First-principles data

1. SrNi2As2 (I4/mmm), +3% biaxial strain in the (001) plane, other dimensions held: RPBE electronic DOS in a window of about ±0.2 eV centered on the Fermi energy 0.702 states/eV per atom, E$_{strain}$ 18.24 meV atom⁻¹, average in-plane stress (tensile positive) 4.558 GPa
2. ZrWC (P3m1), keeping the TiWC lattice: DFT (PBE) electronic DOS in a window of about ±0.2 eV centered on the Fermi energy 0.625 states/eV per atom, Fermi-surface average of v$_F$ 2.565 10⁵ m/s
3. HfTiSe4 (I-4m2), at 5 GPa: r2SCAN meta-GGA electronic DOS in a window of about ±0.2 eV centered on the Fermi energy 0.211 states/eV per atom
4. MnPtAgAl (F-43m): DFT (PBEsol) electronic DOS in a window of about ±0.2 eV centered on the Fermi energy 0.456 states/eV per atom, Fermi-surface average of v$_F$ 6.305 10⁵ m/s, spin polarisation in the vicinity of the Fermi level -27.21 %, largest atomic spin magnetic moment 3.563 μ_B
5. Zr$_2$TiVSi$_4$ (Pmm2): r²SCAN+rVV10 electronic DOS in a window of about ±0.2 eV centered on the Fermi energy 0.473 states/eV per atom
6. MnFeCoNi (Pmm2): WC electronic DOS in a window of about ±0.2 eV centered on the Fermi energy 1.188 states/eV per atom, Fermi-surface average of v$_F$ 2.298 10⁵ m/s, spin polarisation in the vicinity of the Fermi level 30.53 %, largest atomic spin magnetic moment 2.072 μ_B
7. PdNi$_3$ (P4/mmm), -3.6% axial strain in the [110] direction: DFT (PBE) electronic DOS in a window of about ±0.2 eV centered on the Fermi energy 1.716 states/eV per atom, spin polarisation in the vicinity of the Fermi level -78.08 %, largest atomic spin magnetic moment 0.743 μ_B, E$_{strain}$ 7.056 meV atom⁻¹, σ$_{uniaxial}$ (tensile > 0) -4.922 GPa
8. A15 Cr$_3$Si: r2SCAN meta-GGA electronic DOS in a window of about ±0.2 eV centered on the Fermi energy 0.648 states/eV per atom
9. Sn$_2$CGe (R3m), (0001) biaxial strain, ε = +0.75%: revPBE electronic DOS in a window of about ±0.2 eV centered on the Fermi energy 0.173 states/eV per atom
10. Be (P63/mmc): PBE+D3(BJ) electronic DOS in a window of about ±0.2 eV centered on the Fermi energy 0.049 states/eV per atom
11. Hf$_3$ZrN$_4$ (Pm$\bar{3}$m): DFT-LDA electronic DOS in a window of about ±0.2 eV centered on the Fermi energy 0.310 states/eV per atom
12. Cu2SeTe (P-6m2), +1.6% uniaxial strain along [0001], other dimensions held: r2SCAN meta-GGA electronic DOS in a window of about ±0.2 eV centered on the Fermi energy 0.591 states/eV per atom, Fermi-surface average of v$_F$ 6.133 10⁵ m/s, E$_{strain}$ 1.492 meV atom⁻¹, σ$_{uniaxial}$ (tensile > 0) 1.476 GPa
13. α-Ca: DFT (PBEsol) electronic DOS in a window of about ±0.2 eV centered on the Fermi energy 1.268 states/eV per atom, Fermi-surface average of v$_F$ 3.684 10⁵ m/s, direction-averaged Drude plasma frequency 4.284 eV, mean ρ$_0$ × λ over crystal directions 11.78 10⁻¹⁶ Ω m²
14. Nb$_2$SnC MAX phase (P6$_3$/mmc): DFT (PBEsol) electronic DOS in a window of about ±0.2 eV centered on the Fermi energy 0.437 states/eV per atom, Hill shear modulus 91.74 GPa, Hill Young's modulus E$_H$ 234.7 GPa, C$_{11}$ 282.5 GPa, C$_{12}$ 103.2 GPa, C$_{13}$ 136.4 GPa [measured: Young's modulus 216 GPa (211 MAX phase)]
15. NbMoSe$_2$Te$_2$, two-dimensional crystal, isotropic in-plane strain of +3%: DFT (PBEsol) electronic DOS in a window of about ±0.2 eV centered on the Fermi energy 0.513 states/eV per atom, E$_{strain}$ 15.78 meV atom⁻¹, mean normal membrane stress (tension positive) 2.467 N/m
16. In$_2$PtBi$_2$ (C2/c): DFT (PBEsol) electronic DOS in a window of about ±0.2 eV centered on the Fermi energy 0.447 states/eV per atom
17. TaSiGe (F222): MS2 electronic DOS in a window of about ±0.2 eV centered on the Fermi energy 0.265 states/eV per atom
18. Hf$_2$TiNiSi$_4$ (Pm): r2SCAN meta-GGA electronic DOS in a window of about ±0.2 eV centered on the Fermi energy 0.477 states/eV per atom
19. full-Heusler MnCo$_2$Sb: rSCAN (remark: doubtful) electronic DOS in a window of about ±0.2 eV centered on the Fermi energy 0.197 states/eV per atom, spin polarisation in the vicinity of the Fermi level 99.83 %
20. Ti3Al5 (Pmmm), +1% uniaxial strain along [100]: DFT-LDA electronic DOS in a window of about ±0.2 eV centered on the Fermi energy 0.586 states/eV per atom
21. ZrMoS$_4$ (P$\bar{6}$m2), -0.8% axial strain in the [0001] direction: rSCAN (remark: doubtful) electronic DOS in a window of about ±0.2 eV centered on the Fermi energy 0.142 states/eV per atom
22. YRu$_2$Si$_2$ (I4/mmm): DFT (PBEsol) electronic DOS in a window of about ±0.2 eV centered on the Fermi energy 0.510 states/eV per atom, direction-averaged Drude plasma frequency 4.702 eV, in-plane Drude plasma frequency 4.194 eV, ω$_p$ ∥ c 5.580 eV, mean ρ$_0$ × λ over crystal directions 12.78 10⁻¹⁶ Ω m², basal-plane resistivity scaling figure of merit (ρ$_{0λ}$) 15.70 10⁻¹⁶ Ω m²
23. FeSe (P6$_3$mc): rev-vdW-DF2 electronic DOS in a window of about ±0.2 eV centered on the Fermi energy 0.791 states/eV per atom, Fermi-surface average of v$_F$ 2.651 10⁵ m/s, spin polarisation in the vicinity of the Fermi level -24.80 %, largest atomic spin magnetic moment 1.301 μ_B, direction-averaged Drude plasma frequency 3.402 eV, in-plane Drude plasma frequency 3.690 eV [measured: FeSe (P4/nmm): plasma energy 1.36 eV (film, in the basal plane, 300 K, infrared conductivity), plasma energy 1.36 eV (roughly, in the basal plane, from two Drude terms together, at 8 and 300 K, by infrared and optical reflectance, on a film)]
24. δ-WN (P$\bar{6}$m2), (11$\bar{2}$0) biaxial strain, ε$_∥$ = -1.5%, ε$_⊥$ = 0: SCAN electronic DOS in a window of about ±0.2 eV centered on the Fermi energy 0.453 states/eV per atom, Fermi-surface average of v$_F$ 7.781 10⁵ m/s, E$_{strain}$ 15.70 meV atom⁻¹, average in-plane stress (tensile positive) -16.76 GPa
25. Ag5CuGaSn (Pmm2), +1.5% uniaxial strain along [100]: revTPSS electronic DOS in a window of about ±0.2 eV centered on the Fermi energy 0.282 states/eV per atom
26. GaAlNAs (P3m1), (0001) biaxial strain, ε$_∥$ = +1.6%, ε$_⊥$ = 0: DFT (PBEsol) electronic DOS in a window of about ±0.2 eV centered on the Fermi energy 0.101 states/eV per atom, E$_{strain}$ 5.915 meV atom⁻¹, average in-plane stress (tensile positive) 3.604 GPa
27. Cr$_2$HfZrN$_4$ (Cmmm), (001) biaxial strain, ε = -3%: WC electronic DOS in a window of about ±0.2 eV centered on the Fermi energy 0.341 states/eV per atom, spin polarisation in the vicinity of the Fermi level 8.58 %, largest atomic spin magnetic moment 2.504 μ_B
28. ZrTiN$_2$ (P4/mmm): r2SCAN meta-GGA electronic DOS in a window of about ±0.2 eV centered on the Fermi energy 0.407 states/eV per atom, Fermi-surface average of v$_F$ 7.417 10⁵ m/s
29. Ni$_3$IrGe$_2$Si$_2$ (I4mm), -2% axial strain in the [110] direction: optB88-vdW electronic DOS in a window of about ±0.2 eV centered on the Fermi energy 0.224 states/eV per atom
30. Ge5Sn (I-4m2): SCAN electronic DOS in a window of about ±0.2 eV centered on the Fermi energy 0.047 states/eV per atom
31. PrCu3C2 (P6/mmm): DFT-LDA (remark: doubtful) electronic DOS in a window of about ±0.2 eV centered on the Fermi energy 1.749 states/eV per atom
32. Sn6PbSi3 (Cm): PBEsol+D3(BJ) electronic DOS in a window of about ±0.2 eV centered on the Fermi energy 0.045 states/eV per atom